According to GGA-PBEsol, Pb$_3$SnO (Pm-3m) (remark: without LO-TO splitting) has a top zone-centre optical mode of 101 cm⁻¹. At the GGA-PBE level, TiPtSi (Pnma) ((001) plane strained biaxially by +1.6%, remaining dimensions unchanged) (remark: without LO-TO splitting) shows a top zone-centre optical mode of 414 cm⁻¹. At the LDA level, wurtzite SiC ((0001)-plane biaxial strain: +1.5%) (remark: without LO-TO splitting) shows a top zone-centre optical mode of 838 cm⁻¹. When unstrained SiC (3-layer polytype, F-43m) is measured, the highest zone-centre phonon is 795 cm⁻¹ (Raman). According to PET-OMat-S+D3(BJ) (machine-learned potential), 2H-WSSe (remark: without LO-TO splitting) has a top zone-centre optical mode of 419 cm⁻¹. Experimentally, WSSe (P3m1) has a highest zone-centre phonon of 422 cm⁻¹ (film, 1 layer, 10 K, Raman). At the GFN1-xTB (tight binding) level, MoSSe (P6$_3$mc) (remark: doubtful: it relaxed to a cell whose proportions differ from the given one's by over 8%; without LO-TO splitting) shows a top zone-centre optical mode of 365 cm⁻¹. Experimentally, MoSSe (P3m1) has a highest zone-centre phonon of 442 cm⁻¹ (film, 1 layer, 10 K, Raman). According to GGA-PBE, Al3PAsSb (P3m1) (+1% uniaxial strain along [11-20]) (remark: without LO-TO splitting) has a top zone-centre optical mode of 415 cm⁻¹. According to GGA-PBE, MgAl$_2$ (Fd-3m) ((001)-plane biaxial strain: +1.5%) (remark: without LO-TO splitting) has a top zone-centre optical mode of 425 cm⁻¹. According to rev-vdW-DF2, BaSnCO (P3m1) (remark: without LO-TO splitting) has a top zone-centre optical mode of 474 cm⁻¹. At the GGA-PBEsol level, RbYS$_2$ (R-3m) ((11-20)-plane biaxial strain: -1%) (remark: without LO-TO splitting) shows a top zone-centre optical mode of 275 cm⁻¹. At the MACE-MPA-0+D3(BJ) (machine-learned potential) level, BiNbO$_4$ (P-4m2) (remark: without LO-TO splitting) shows a top zone-centre optical mode of 625 cm⁻¹. In the lab, BiNbO4 (Pnna) shows a highest zone-centre phonon of 894 cm⁻¹ (powder, Raman scattering at room temperature). At the PBE+D3(BJ) level, Ga$_2$PAs (P3m1) (remark: without LO-TO splitting) shows a top zone-centre optical mode of 359 cm⁻¹. According to GGA-PBEsol, LiHg3O2 (R-3m) (remark: without LO-TO splitting) has a top zone-centre optical mode of 713 cm⁻¹. According to PBE+D3(BJ), 1T-TiSe$_2$ ((0001)-plane biaxial strain: +3%) (remark: without LO-TO splitting) has a top zone-centre optical mode of 291 cm⁻¹. At the GGA-PBE level, AuAgHg2 (Fm-3m) (remark: without LO-TO splitting) shows a top zone-centre optical mode of 92 cm⁻¹. At the GGA-PBEsol level, orthorhombic anhydrous cadmium sulfate (Cmcm) (remark: without LO-TO splitting) shows a top zone-centre optical mode of 1093 cm⁻¹. According to SevenNet-l3i5+D3(BJ) (machine-learned potential), zinc-blende AlP (F-43m) (remark: without LO-TO splitting) has a top zone-centre optical mode of 409 cm⁻¹. As measured, it has a zone-centre TO phonon of 13.2 THz. At the PET-OMat-S (machine-learned potential) level, IrRhCo2 (Cm) (remark: without LO-TO splitting) shows a top zone-centre optical mode of 235 cm⁻¹. At the MEAM (force field) level, hcp Al (P6$_3$/mmc) (remark: without LO-TO splitting) shows a top zone-centre optical mode of 296 cm⁻¹. According to MACE-MPA-0 (machine-learned potential), PdNi2 (Immm) (remark: without LO-TO splitting) has a top zone-centre optical mode of 215 cm⁻¹. According to PBE+rVV10L, LaZn (Pm-3m) (remark: without LO-TO splitting) has a top zone-centre optical mode of 118 cm⁻¹. At the MACE-MPA-0+D3(BJ) (machine-learned potential) level, CsAu$_3$Se$_2$ (P-3m1) ((10-10)-plane biaxial strain: -2.25%) (remark: without LO-TO splitting) shows a top zone-centre optical mode of 234 cm⁻¹. At the MACE-MPA-0 (machine-learned potential) level, TaPd$_5$ (F-43m) (remark: without LO-TO splitting) shows a top zone-centre optical mode of 335 cm⁻¹. At the PET-MAD-S 1.6 (machine-learned potential) level, B2 LuAg (remark: without LO-TO splitting) shows a top zone-centre optical mode of 112 cm⁻¹. According to MEAM (force field), Mn$_2$FeCo (Pmmm) (remark: doubtful: it relaxed to a cell whose proportions differ from the given one's by over 8%; without LO-TO splitting) has a top zone-centre optical mode of 286 cm⁻¹. At the GGA-PBE level, zinc-blende CdTe (F-43m) (uniaxially strained by -4.5% along [111]) (remark: without LO-TO splitting) shows a top zone-centre optical mode of 137 cm⁻¹. When unstrained CdTe (F-43m) is measured, the highest zone-centre phonon is 141 cm⁻¹ (Raman scattering). According to GGA-PBEsol, SnWO$_5$ (Pmc2$_1$) (uniaxially strained by -2% along [001]) (remark: without LO-TO splitting) has a top zone-centre optical mode of 1018 cm⁻¹. According to GGA-PBE, Ga$_3$PAs$_2$ (Imm2) (remark: without LO-TO splitting) has a top zone-centre optical mode of 340 cm⁻¹. According to GGA-PBE, Zn$_2$STe (P-4m2) ((001)-plane biaxial strain: -3%) (remark: without LO-TO splitting) has a top zone-centre optical mode of 264 cm⁻¹. According to SevenNet-0 (machine-learned potential), RuVO$_4$ (Cmmm) (remark: doubtful: it relaxed to a cell whose proportions differ from the given one's by over 8%; without LO-TO splitting) has a top zone-centre optical mode of 619 cm⁻¹. At the GGA-PBEsol level, Rb$_4$SnS$_4$ (P-43m) (remark: without LO-TO splitting) shows a top zone-centre optical mode of 325 cm⁻¹. According to optB88-vdW, Pb$_4$S$_2$SeTe (Pm) (remark: without LO-TO splitting) has a top zone-centre optical mode of 208 cm⁻¹. At the PET-OMAD-S (machine-learned potential) level, Y$_2$Sc$_2$AlN$_5$ (R3m) (remark: without LO-TO splitting) shows a top zone-centre optical mode of 648 cm⁻¹.